(0001) Lu₂MgSe₄ surface [R3̄m] by r²SCAN → IE (semilocal DFT) 6.87 eV, semilocal electron affinity χ = E_vac − E_C 4.36 eV
Cu2ZnHfTe4 [I-42m] by r2SCAN+D4 → theoretical density 6.48 g/cm^3
O₈PbSi₂Zr [Pmma] by r²SCAN → net magnetization 0.00 Bohr magnetons per atom
Al₃Cu₅In₂O₁₀ [P1̄] by the study of doping limits (r2SCAN, against HSE06's band edges) → lowest Fermi level attainable by p-type doping, referenced to the VBM -0.51 eV, upper limit of the Fermi level under n-type doping, measured down from the CBM 0.72 eV
CaF₆Zr [P3̄1c] by r2SCAN+rVV10 → E_form -4.12 eV atom⁻¹
AuLa [Cmcm] by GGA-PBEsol → theoretical density 10.48 g/cm^3, density of states at the Fermi level 0.65 per eV per atom
(100) PtTi₃ surface [Pm3̄n] by r2SCAN+rVV10 → E_surf 2.50 J m-2
(010) AcAlSi surface [Imma] by r²SCAN → E_surf 0.98 J m-2
B₂O₉S₂ [C2] by r²SCAN → electronic contribution to the dielectric constant from r2SCAN 2.59
Ba₂Na₂O₁₀Ta₃ [I4/mmm] by r²SCAN → net magnetization 0.00 Bohr magnetons per atom
Ge₄O₁₂ThZn₂ [R3̄] by HSE06 → theoretical E_gap 5.23 eV
(0001) CuSnTi surface [P6₃mc] by RPBE → E_ad of N using RPBE -1.75 eV
O₁₀P₂Zn₅ [P2₁/c] by r²SCAN → theoretical density 4.76 g/cm^3, cohesive energy of the solid 4.38 eV atom⁻¹
HF/trifluoroacetic acid at 120 °C and 20000 Pa by PySCF (B3LYP, small basis) (remark: the pressure is the additive's, beside 1,000 Pa of HF) → transition-state energy with the helper on nitride -0.44 eV, additive-assisted fraction of the nitride etch rate 1, log₁₀ of the nitride etch rate (ER) in nanometers per minute 0.42, decimal logarithm of the selectivity in favour of nitride 6.67
NV⁻ centre (cap: 3 × Sn) in (−2, −2, +2)%-strained 3C-SiC by r2SCAN with broken-symmetry determinants → E_S − E_T 0.19 eV
Pd2Ga [Pnma], interstitial H by r²SCAN → H binding energy (one added atom) -0.42 eV, ΔV on adding one H atom 3.5 Å^3, ΔM_tot of the cell on adding one H atom 0.00 μB
BiPd₂Y₅ [I4/mcm], H in an interstitial position (Hᵢ) by r²SCAN → H binding energy (one added atom) 1.09 eV, ΔV on adding one H atom 0.6 Å^3, ΔM_tot of the cell on adding one H atom 0.00 μB
Rh4Ir5Au [P4mm] by GGA-PBEsol → net magnetization 0.00 Bohr magnetons per atom
inverse perovskite F₃LiSr by r2SCAN+rVV10 → E_form -3.82 eV atom⁻¹
CaN₇Si₄Y [P6₃] by PBEsol ΔSCF, scaled to measurement → lowest Ce³⁺ 4f–5d absorption energy 2.41 eV, 5d-to-4f radiative transition energy of trivalent cerium 1.88 eV
ClLuO₄Sb₂ [P42₁2], NM calculation by r²SCAN → theoretical direct band gap 3.04 eV
Ag deposited on Pd(100) at 270 K and 2 ML/s by VASP (PBE) → step-descent barrier 0.469 eV, log10 of the number of islands per cm² 13.14, fraction of the seed layer still exposed at 1 ML 22.6 %, fraction of atoms exchanged into the seed layer 0.0 %
Cs2Zr11NbTe8 [Pmma], (010) surface by r²SCAN → E_surf 0.21 J m-2
ZnAl2S4 [Pmm2] by HSE06 → theoretical direct band gap 3.19 eV